Calculated properties

Experimentally, F4 Pt1 (Fdd2) has a formation enthalpy of -681.2 kJ/mol (at 298 K, by solution calorimetry).
Task: estimate the LDA result for F4 Pt1 [I4<sub>1</sub>md, tetragonal].
Answer: E<sub>f</sub> -1.47 eV atom⁻¹

Task: estimate the r2SCAN+D3(BJ) result for PdNb2Se5S [Cm].
Answer: E<sub>f</sub> -0.85 eV atom⁻¹

Task: estimate the WC result for Ag1 As1 Sn1 Te3 [P2<sub>1</sub>/m, monoclinic] (remark: doubtful: it includes the strain energy of another functional's geometry).
Answer: E<sub>f</sub> -0.05 eV atom⁻¹

Measurements on V2O5 (Pmmn) find a formation enthalpy of -1558 kJ/mol (298 K).
Q: What does AM05 give for B-V<sub>2</sub>O<sub>5</sub> [C2/c, monoclinic] (remark: doubtful: it includes the strain energy of another functional's geometry)?
A: The E<sub>f</sub> is -2.42 eV atom⁻¹.

Task: estimate the r2SCAN-L result for Cr2 Rh3 [I4/mmm, tetragonal] (remark: doubtful: it includes the strain energy of another functional's geometry).
Answer: E<sub>f</sub> -0.01 eV atom⁻¹

Q: What does HSE06 give for Ba1 Cu1 Sc1 Se3 [P2<sub>1</sub>/m, monoclinic]?
A: The E<sub>f</sub> is -1.72 eV atom⁻¹.

Q: What does r2SCAN+D3(BJ) give for a nanosheet of Mo1 Se6 Ta1 W1 [Cm, monoclinic] (1 layer thick)?
A: The E<sub>f</sub> is -0.66 eV atom⁻¹.

Q: What does HSE06 give for In2 La6 Sb1 [P-62m, hexagonal] (remark: doubtful: it includes the strain energy of another functional's geometry)?
A: The E<sub>f</sub> is -0.64 eV atom⁻¹.

Measurements on MoO3 (orthorhombic MoO3 type, Pnma) find a formation enthalpy of -180.3 kcal/mol (298 K).
Task: estimate the LDA result for β′-MoO<sub>3</sub> [P2<sub>1</sub>/c, monoclinic] (remark: doubtful: it includes the strain energy of another functional's geometry).
Answer: E<sub>f</sub> -2.25 eV atom⁻¹

Task: estimate the HSE06 result for C1 Fe2 Ge1 Sc1 [Cmcm, orthorhombic] (remark: doubtful).
Answer: E<sub>f</sub> -0.15 eV atom⁻¹

Task: estimate the rSCAN result for As1 Sb3 Sn2 Zn2 [C2, monoclinic] (remark: doubtful: it includes the strain energy of another functional's geometry).
Answer: E<sub>f</sub> -0.14 eV atom⁻¹

Task: estimate the PET-OMat-S (machine-learned potential) result for Ru3 Ta1 Ti2 [Cmmm, orthorhombic].
Answer: E<sub>f</sub> -0.61 eV atom⁻¹

Task: estimate the PET-OMAD-S (machine-learned potential) result for Cd2 Cs2 Cu2 S1 Se3 [Cm, monoclinic].
Answer: E<sub>f</sub> -0.67 eV atom⁻¹

Q: What does PET-OMAD-S (machine-learned potential) give for Se8 Ta1 Zr3 [R-3m, rhombohedral] (remark: doubtful: it includes the strain energy of another functional's geometry)?
A: The E<sub>f</sub> is -1.19 eV atom⁻¹.

Task: estimate the MACE-MPA-0+D3(BJ) (machine-learned potential) result for Hg1 Te6 Zn5 [P31m, trigonal].
Answer: E<sub>f</sub> -0.33 eV atom⁻¹

Task: estimate the TM result for HfTi3Mo2C4N2 [C2].
Answer: E<sub>f</sub> -0.94 eV atom⁻¹

Q: What does r2SCAN+D3(BJ) give for Br2 Lu1 S2 Sc1 [Pmm2, orthorhombic]?
A: The E<sub>f</sub> is -2.31 eV atom⁻¹.

Task: estimate the r²SCAN result for Cd1 Hg3 S1 Se1 Te2 [Pm, monoclinic].
Answer: E<sub>f</sub> -0.30 eV atom⁻¹

Q: What does PBEsol give for Ag2 Ba1 S1 Se3 V1 [P1, triclinic]?
A: The E<sub>f</sub> is -0.76 eV atom⁻¹.

Task: estimate the r2SCAN+D3(BJ) result for Ag2 Cd1 Ge1 S1 Te3 [P1, triclinic] (remark: doubtful: it includes the strain energy of another functional's geometry).
Answer: E<sub>f</sub> -0.23 eV atom⁻¹

Task: estimate the r2SCAN+rVV10 result for Cr1 Ir2 [Cmcm, orthorhombic].
Answer: E<sub>f</sub> -0.13 eV atom⁻¹

Q: What does PBEsol give for CsAgRuBrCl5 [P1]?
A: The E<sub>f</sub> is -0.86 eV atom⁻¹.

Task: estimate the SevenNet-0 (machine-learned potential) result for Al8 As3 P1 Sb4 [C2, monoclinic].
Answer: E<sub>f</sub> -0.34 eV atom⁻¹

Task: estimate the PBEsol result for Nb3 Ta2 Zr1 [P4/mmm, tetragonal].
Answer: E<sub>f</sub> 0.04 eV atom⁻¹

Task: estimate the PBEsol result for Sr3CaMgIn3 [R3m].
Answer: E<sub>f</sub> -0.38 eV atom⁻¹

Task: estimate the mBEEF result for Cu2 Ge3 O8 [C2/m, monoclinic] (remark: not the ground state; doubtful: it includes the strain energy of another functional's geometry).
Answer: E<sub>f</sub> -1.48 eV atom⁻¹

Task: estimate the PBEsol result for In3 Pt1 Sc4 [P4/mmm, tetragonal].
Answer: E<sub>f</sub> -0.68 eV atom⁻¹

Task: estimate the PBEsol result for Zn2SiF8 [C2/m].
Answer: E<sub>f</sub> -2.65 eV atom⁻¹

Q: What does rev-vdW-DF2 give for ordered ZrTe<sub>2.5</sub>S<sub>0.5</sub> [Pm, monoclinic]?
A: The E<sub>f</sub> is -0.81 eV atom⁻¹.

Q: What does TM give for Hf3 In1 [P6<sub>3</sub>/mmc, hexagonal]?
A: The E<sub>f</sub> is -0.17 eV atom⁻¹.

Q: What does MS-PBEl give for As1 Se3 Sn1 [P6<sub>3</sub>mc, hexagonal] (remark: doubtful: it includes the strain energy of another functional's geometry)?
A: The E<sub>f</sub> is -0.14 eV atom⁻¹.

Q: What does PET-OMat-S (machine-learned potential) give for Au1 Nb1 V1 [Cmmm, orthorhombic]?
A: The E<sub>f</sub> is -0.05 eV atom⁻¹.